Computed values

With rev-vdW-DF2, we obtain for hexagonal Y2PbC [P63/mmc, No. 194] a theoretical energy band gap of 0.00 eV.

With vdW-DF3-opt1, we obtain for orthorhombic RbTl3I4 [Cmmm, No. 65] a formation energy of -1.08 eV/atom.

As measured, KSrCO3F (P-6m2) has a size of the birefringence of 0.1117 (at 532 nm, refractive indices measured at five wavelengths). Calculations on hexagonal KSrCO3F [P-6m2, No. 187] with GGA-PBEsol yield a frequency of the lowest Γ-point optical mode (negative values denote imaginary frequencies) of 60.14 cm^-1, an average high-frequency dielectric constant of 2.373, an isotropically averaged refractive index n(λ → ∞) of 1.540 and a signed birefringence (nε − nω) of -0.122.

Calculations on tetragonal V3Mn2Al [P4/mmm, No. 123] with GGA-PBEsol yield a bulk modulus of 206 GPa.

With r²SCAN, we obtain for rhombohedral Ba6Mo2N6O [R-3, No. 148] a hole eff. mass (directional harmonic avg.) of 1.072 m₀, a Hill shear modulus of 24.59 GPa, an isotropic Young's modulus in the Voigt–Reuss–Hill (VRH) scheme of 64.08 GPa, a second-order elastic constant C11 of 100.1 GPa and a second-order elastic constant C12 of 37.29 GPa.

In experiments on unstrained Ba2MnMoO6 (cubic rock-salt-ordered double perovskite, Fm-3m), the ordered moment is 4.04 μB (powder, for Mn, neutron diffraction). With MS0, we obtain for tetragonal Ba2MnMoO6 [I4/m, No. 87] (keeping the Sr2MnMoO6 lattice) (remark: doubtful) a DOS near EF (about ±0.2 eV) of 0.229 states/eV per atom, a DOS spin polarization near EF of -99.98 % and a maximum site-projected spin moment of 1.946 Bohr magnetons.

Calculations on orthorhombic LiNaAl2Se4 [Amm2, No. 38] with HSE yield a cell volume per atom of 24.9 A^3/atom.

Calculations on rhombohedral In4Te2SeS [R3m, No. 160] with r²SCAN+D3(BJ) yield a bulk modulus of 26 GPa.

With PET-OMat-S (machine-learned potential), we obtain for Cu2GeS3 [Imm2] (+1% biaxial strain in the (001) plane) a cell volume per atom of 18.9 A^3/atom.

Calculations on orthorhombic CsLiSe [Cmcm, No. 63] with GGA-PBEsol yield a frequency of the lowest Γ-point optical mode (negative values denote imaginary frequencies) of -87.50 cm^-1.

Calculations on C8H14O4 [P1] (at 2 GPa) with PBEsol+D3 (remark: doubtful) yield a me* of 7.23 m₀.

Calculations on tetragonal Y2Pb [P4/nmm, No. 129] with r²SCAN yield a second-order elastic constant C33 of 134.2 GPa, a second-order elastic constant C44 of 36.06 GPa, a Poisson's ratio (Voigt–Reuss–Hill average) of 0.233, an aggregate compressional wave velocity VP of 3.870 km s⁻¹, a polycrystalline shear wave velocity of 2.284 km s⁻¹ and a Debye temperature (elastic) of 243.1 K.

Calculations on cubic Cu7Cd [Fm-3m, No. 225] (+1.5% axial strain in the [001] direction) with HSE yield a DOS near EF (about ±0.2 eV) of 0.233 states/eV per atom.

With r²SCAN+SOC, we obtain for cubic InI [Fm-3m, No. 225] (keeping the InAt lattice) a theoretical minimum vertical band gap of 1.570 eV.

Calculations on tetragonal Y2CoNi3Si4 [P-4m2, No. 115] with GGA-PBEsol yield a unit-cell parameter a of 3.886 Å, a unit cell dimension c of 9.502 Å, a D_calc of 6.077 g/cm^3, a mean nearest-neighbour (NN) spacing of 2.432 Å, a shortest bond length from Y to its first coordination sphere of 2.976 Å and a maximum distance from Y to its first-shell neighbors of 3.081 Å.

With r²SCAN+rVV10, we obtain for tetragonal Pb2SnHf3O9 [P4/mmm, No. 123] (remark: doubtful) a me* of 0.28 m₀.

With evGW0@r²SCAN, we obtain for tetragonal LiLa2AuO2Se2 [P-4m2, No. 115] a theoretical minimum vertical band gap of 2.547 eV.

With AM05, we obtain for LaNiNb2O7F [P4/mmm] a maximum site-projected spin moment of 1.600 Bohr magnetons.

Calculations on Mg4SSe2Te [C2] with BLYP yield a median energy of optical excitations of 5.735 eV and a relative energy vs. I-42m ordering of 5.205 meV per atom.

Calculations on Al6BAs7 [R3m] (+2.25% biaxial strain in the (0001) plane) with r²SCAN yield a cell volume per atom of 22.4 A^3/atom.

Calculations on monoclinic Ru3OsTe4Se4 [C2/m, No. 12] (-0.75% axial strain in the [100] direction) with HSE yield a theoretical minimum vertical band gap of 0.958 eV.

Calculations on rhombohedral CsIO3 [R3m, No. 160] ((0001)-plane biaxial strain: -1.6%) with PET-OMat-S (machine-learned potential) yield a frequency of the lowest Γ-point optical mode (negative values denote imaginary frequencies) of 66.89 cm^-1.

With r²SCAN, we obtain for NbSn3S5Se3 [Cm] (at 1 GPa) a theoretical energy band gap of 0.00 eV.

With PET-OMAD-S (machine-learned potential), we obtain for tetragonal Pb2SSe [P4/mmm, No. 123] a cell volume per atom of 27.1 A^3/atom.